Computed values

Calculations on Nb2MnFe (space group P4/mmm) (in the unit cell of V2MnFe) with PBEsol yield an electronic DOS in a window of about ±0.2 eV centered on the Fermi energy of 0.771 states/eV per atom, a mean Fermi speed of 3.494 10⁵ m/s, a spin polarization P close to the Fermi level of 27.27 % and a maximum atom-resolved spin moment of 0.509 μ_B. Calculations on Ag2TaNbO6 (space group R3) (-2% biaxial strain in the (0001) plane) with HSE06@PBE yield a theoretical Eg (direct) of 3.459 eV. Calculations on CuAu-ordered In0.5Ga0.5Sb (ε_biax = +1% in the (001) plane) with LDA (remark: without LO-TO splitting) yield a maximum zone-center phonon frequency (no LO-TO splitting) of 199 cm⁻¹. Calculations on Li4Co3OF8 (space group Cm) (ε_biax = +1% in the (100) plane) with r2SCAN yield a net spin moment of 0.56 μB per atom. With MACE-MPA-0 (machine-learned potential), we obtain for Li2MnMo3O8 (space group P6_3mc) (remark: doubtful: it relaxed to a cell whose proportions differ from the given one's by over 8%) a V/N of 12.5 Å^3/atom. With PET-MAD-S 1.6 (machine-learned potential), we obtain for ordered Si2.5Ge0.5N4 (space group Pm) ((001)-plane biaxial strain: +3%, cell clamped out of plane) an E(ε) − E(0) of 30.61 meV per atom and a mean in-plane stress (negative in compression) of 14.51 GPa. With HSEsol, we obtain for Ge2As2Te5 (space group P-3m1) a theoretical band-gap energy of 0.57 eV. Calculations on MoCSi (space group I4mm) (ε_biax = +1.6% in the (001) plane) with r2SCAN (remark: without LO-TO splitting) yield a maximum zone-center phonon frequency (no LO-TO splitting) of 504 cm⁻¹. With HSE06@PBE, we obtain for SnWO5 (space group Cc) (-3% uniaxial strain along [010]) a theoretical Eg (direct) of 3.466 eV. Calculations on Ni2PI (space group Cm) (+3.6% biaxial strain in the (001) plane) with PW91 yield an electronic DOS in a window of about ±0.2 eV centered on the Fermi energy of 0.699 states/eV per atom. Calculations on HfSSe (space group P3m1) (ε_biax = -1.5% in the (0001) plane) with PBE0 yield a theoretical band-gap energy of 1.66 eV. With rVV10, we obtain for HfSnSe2Te2 (space group P2/m) (in the unit cell of HfPtSe2Te2) a nearest-neighbor distance averaged over all atoms of 2.782 Å and a ⟨d⟩ from the Sn site to its 6 NNs of 2.892 Å. Calculations on TaWS2Se2 (space group P3m1) (ε_biax = +1.5% in the (0001) plane) with vdW-DF-C09 (remark: doubtful: the average over energy may be far from the value at the Fermi level itself, and can even change the other way) yield an electronic DOS in a window of about ±0.2 eV centered on the Fermi energy of 0.453 states/eV per atom. Calculations on open-framework Si (Si24) (space group Cmcm) with r²SCAN+rVV10 yield a V/N of 21.6 Å^3/atom. In the lab, Si (Fd-3m) shows a volume of 20.02 Å³/atom (298 K, diffraction). With MACE-MPA-0 (machine-learned potential), we obtain for Ta2AuCu (space group Pmmm) a V/N of 16.3 Å^3/atom. Calculations on monoclinic Ga2O3 (ε_biax = -1% in the (100) plane) with PBEsol yield a V/N of 10.5 Å^3/atom. Experimentally, unstrained Ga2O3 (C2/m) has a volume of 10.44 Å³/atom (273 K, diffraction). With PBE, we obtain for AgCuNiSn (space group Pmm2) a V/N of 15.6 Å^3/atom. With PBE+D3, we obtain for InBi (space group Immm) (+0.5% uniaxial strain along [100]) an electronic DOS in a window of about ±0.2 eV centered on the Fermi energy of 0.433 states/eV per atom and a mean Fermi speed of 11.60 10⁵ m/s. Calculations on h-BN (initial structure: P63/mmc) with rev-vdW-DF2 yield an incompressibility of 138 GPa. In experiments on it, the bulk modulus is 27.4 GPa (hexagonal layered, AA' stacking, 300 K, high-pressure powder XRD in diamond anvil cell). With PET-OMat-S+D3(BJ) (machine-learned potential), we obtain for ZrTiCo2Sb2 (space group P-4m2) a formation energy of -0.74 eV/atom. With PBE, we obtain for GeScInSe4 (space group I-4m2) a formation energy of -0.73 eV/atom. With PET-OMAD-S+D3(BJ) (machine-learned potential), we obtain for HfZrS2Se2 (space group P-3m1) (-1% biaxial strain in the (0001) plane) an E(ε) − E(0) of 1.701 meV per atom and a mean in-plane stress (negative in compression) of -1.316 GPa. With HSE06, we obtain for a freestanding sheet of MoS2 (in-plane εxx = εyy = +4.5%) a theoretical Eg (direct) of 1.812 eV. Calculations on PdBr2 (space group C2/c) (sheared by +1.2% between the [001] and [010] axes) with PBE+D3(BJ) (remark: doubtful) yield a mean electronic dielectric constant ε∞ of 7.062 and an orientationally averaged refractive index in the long-wavelength limit of 2.658. With PBE, we obtain for BaFeF4 (space group Cmc2_1) (AFM, alternating (001) planes) a V/N of 15.9 Å^3/atom. When BaFeF4 (Cmc21) is measured, the volume is 15.33 Å³/atom (diffraction). With Stillinger-Weber (force field), we obtain for ordered HgS0.5Te0.5 (space group P3m1) a modulus of rigidity (Hill average) of 16.02 GPa, a Hill Young's modulus EH of 43.48 GPa, a C11 of 68.89 GPa, a C12 of 40.29 GPa, a C13 of 38.89 GPa and a C33 of 82.86 GPa. Calculations on ordered Mg0.5Cd0.5S (space group P3m1) with HSE06@PBE yield a theoretical band-gap energy of 2.80 eV. With PBEsol, we obtain for Pb3ZrTi2O9 (space group Pm) (ε_biax = +2% in the (010) plane) a theoretical Eg (direct) of 2.272 eV. Calculations on VPt3Se8 (space group P-3m1) (+1% uniaxial strain along [1-100]) with PBE+D3(BJ) yield a mean lateral strain ε_lat of -0.361 %. Calculations on ZrCo2 (space group Fd-3m) with EAM (force field) yield a V/N of 13.9 Å^3/atom. In experiments on it, the volume is 13.89 Å³/atom (diffraction). Calculations on berthierite (FeSb2S4) (ε_biax = +1.2% in the (001) plane) with r2SCAN yield a distance from iron to the furthest atom in its first coordination sphere of 2.403 Å and a (001) out-of-plane strain of -1.154 %. Calculations on Si7C3Ge4 (space group Imm2) (at 2.5 GPa) with GFN1-xTB (tight binding) yield an electronic DOS in a window of about ±0.4 eV centered on the Fermi energy of 0.069 states/eV per atom.